First-principles data

Compound; Space group; System; Theory; Remark; ω_max(Γ) [cm^-1]; observed
LuBS3; R-3c; -; PET-OMAD-S (machine-learned potential); without LO-TO splitting; 828; -
WMoGeSi; P3m1; -; PET-MAD-S 1.6 (machine-learned potential); without LO-TO splitting; 449; -
CdHgSeTe; P3m1; -; Stillinger-Weber (force field); without LO-TO splitting; 223; -
Mo₂CSi; P6̄m2; -; DFT-PBEsol; without LO-TO splitting; 609; -
D022 titanium trialuminide; -; under an applied pressure of 9 GPa; DFT-PBEsol; without LO-TO splitting; 386; -
L21 YAu₂In; -; -; PET-OMAD-S (machine-learned potential); without LO-TO splitting; 152; -
Pb2ZnSe2Te; I4/mmm; -; DFT-PBEsol; without LO-TO splitting; 156; -
Li₂AuSn; F4̄3m; under an applied pressure of 16 GPa; PET-OMAD-S (machine-learned potential); without LO-TO splitting; 434; -
MnP-type nickel monosilicide; Pnma; -; DFT-PBEsol; without LO-TO splitting; 408; NiSi (Pnma): highest zone-centre phonon 398 cm⁻¹ (film, Raman scattering at room temperature)
O3-NaTiO₂; -; -; DFT-PBEsol; without LO-TO splitting; 595; -
YAlGe; I4₁md; -; DFT-PBEsol; without LO-TO splitting; 403; -
fluorite-type cobalt disilicide; Fm3̄m; under an applied pressure of 5 GPa; MACE-MPA-0 (machine-learned potential); without LO-TO splitting; 332; -